Formula & Symmetry & Method & ΔE$_f$ [eV/atom] & measured \\
\hline
rhombohedral YInSTe & R3m, no. 160 & hybrid DFT (HSE06) & -1.35 & - \\
tetragonal BaCd$_2$AgZn & I4mm, no. 107 & r2SCAN+D3(BJ)+SOC & -0.23 & - \\
tetragonal Sc$_2$RuZn$_2$ & I4/mmm, no. 139 & hybrid DFT (HSE06) & -0.54 & - \\
Ga4AlInAs2Sb4 & C2 & DFT (r2SCAN) & -0.29 & - \\
tetragonal Cd$_4$ZnO$_5$ & I4, no. 79 & DFT (r2SCAN) & -1.28 & - \\
PbBeZn2S4 & P3m1 & r2SCAN+D3(BJ) & -0.86 & - \\
LaZn4 & I4/mmm & DFT (r2SCAN) & -0.29 & LaZn4 (Cmcm): formation enthalpy -162 kJ/mol, or -0.3358 eV/atom (powder, 298 K, solution calorimetry in liquid tin) \\
HfTi3Ga4Sb4 & I4mm & r2SCAN+SOC & -0.35 & - \\